Benchmark for fcc Ca (Fm-3m)

Resistivity at 300 K: calculated: PBEsol 9.671 μΩ cm; r2SCAN 5.87 μΩ cm | measured: 3.45 μΩ cm (298 K); 3.36 μΩ cm (electrical conductivity); 3.6 μΩ cm (298 K, conductivity); 3.42 μΩ cm (under normal conditions)
Debye temperature: calculated: r²SCAN0 259 K; PBE 218.4 K; r²SCANh 242 K; PBE0 256 K; vdW-DF3-opt2 199 K; r2SCAN 228 K; PBEsol 214.8 K; HSE06 239 K; r²SCAN+D3 219 K; rVV10 203 K; LDA 207.9 K; B3LYP 236 K; PET-MAD-S 1.6 (machine-learned potential) 249.3 K; PET-OMAD-S (machine-learned potential) 217.8 K | measured: 230 K (fcc, low-temperature value); 234 K (calorimetric, low-temperature limit, T to 0 K); 220 K (calorimetric); 229 K (compiled low-temperature limit)
Thermal expansion at 300 K: calculated: PET-OMAD-S (machine-learned potential) 20.96 10⁻⁶/K; LDA 19.16 10⁻⁶/K; PBE 20.93 10⁻⁶/K; r2SCAN 18.8 10⁻⁶/K; PBEsol 20.11 10⁻⁶/K | measured: 22.5 10⁻⁶/K (298 K); 22 10⁻⁶/K (fcc, 298 K); 22.3 10⁻⁶/K (298 K, CRC Handbook value); 22.14 10⁻⁶/K (α, 273 to 293 K)
Transverse speed of sound: calculated: vdW-DF3-opt2 2.08 km/s; LDA 2.095 km/s; revTPSS 2.37 km/s; PBEsol 2.219 km/s; BEEF-vdW 2.33 km/s; PET-MAD-S 1.6 (machine-learned potential) 2.647 km/s; vdW-DF2 1.96 km/s; revPBE+D3 2.23 km/s; revPBE 2.34 km/s; LAK 2.55 km/s; r2SCAN 2.41 km/s; MACE-MPA-0 (machine-learned potential) 2.044 km/s; PBE 2.288 km/s; r²SCAN+D3(BJ) 2.504 km/s | measured: 2210 m/s, or 2.21 km/s (α (Cu type, fcc)); 2.49 km/s
C12: calculated: r2SCAN 15.5 GPa; PBE0 13.8 GPa; r²SCANh 14.8 GPa; PBE 15.06 GPa; optB86b-vdW 14.9 GPa; revTPSS 14.7 GPa; vdW-DF2 15.1 GPa; PBE+D3 15.3 GPa; HSE06 14.2 GPa; r²SCAN+D4 17.04 GPa; rVV10 15.5 GPa; SevenNet-l3i5 (machine-learned potential) 12.68 GPa; PBEsol 15.58 GPa; LDA 16.85 GPa | measured: 18.2 GPa; 18.22 GPa (inelastic neutron scattering); 16 GPa (single crystal)
Young's modulus: calculated: PBE0 28.1 GPa; r²SCAN+rVV10 23.3 GPa; vdW-DF-cx 21 GPa; AM05 21.4 GPa; r2SCAN 23.1 GPa; PBEsol 21.07 GPa; r²SCAN+D4 23.4 GPa; LDA 20.35 GPa; HSE06 24.8 GPa; HSE06+D3 26.4 GPa; r²SCAN+D3 23.4 GPa; PBE 21.39 GPa; optB88-vdW 18.2 GPa; LAK 25.6 GPa | measured: 19.61 GPa (sublimed calcium, Martens mirror extensometer); 19.6 GPa (α (fcc))
Longitudinal speed of sound: calculated: optB86b-vdW 4.1 km/s; rev-vdW-DF2 4.06 km/s; PBEsol 4.192 km/s; r2SCAN 4.4 km/s; BEEF-vdW 4.23 km/s; LAK 4.58 km/s; RPBE 4.25 km/s; revPBE 4.24 km/s; MS2 4.52 km/s; OFR2 4.48 km/s; LDA 4.087 km/s; vdW-DF3-opt2 4.03 km/s; PBE+D3 4.13 km/s; PBE 4.242 km/s | measured: 4.39 km/s; 4180 m/s, or 4.18 km/s (α (Cu type, fcc))
C11: calculated: r2SCAN 22.51 GPa; B3LYP 22.3 GPa; PBE0 24.4 GPa; revTPSS 22.6 GPa; HSE06 22.6 GPa; vdW-DF-cx 22.3 GPa; LAK 23.9 GPa; optB86b-vdW 22.5 GPa; MS2 23.7 GPa; r²SCAN+D3 23 GPa; LDA 23.79 GPa; PBEsol 22.86 GPa; PET-MAD-S 1.6 (machine-learned potential) 23.94 GPa; PBE 22.3 GPa | measured: 28 GPa
Density: calculated: r²SCAN+rVV10 1.56 g/cm³; r2SCAN 1.54 g/cm³; PBE 1.577 g/cm³; revTPSS 1.59 g/cm³; PBEsol 1.639 g/cm³ | measured: 1.55 g/cm³ (α, 300 K); 1.5 g/cm³ (298 K); 1.53 g/cm³ (fcc, 291 K, X-ray)
Grüneisen parameter at 300 K: calculated: PBE 1.098; PET-OMAD-S (machine-learned potential) 1.117; r2SCAN 1.032; LDA 0.997; PBEsol 1.055 | measured: 1.14 (fcc); 1.1 (298 K, approximate); 1.2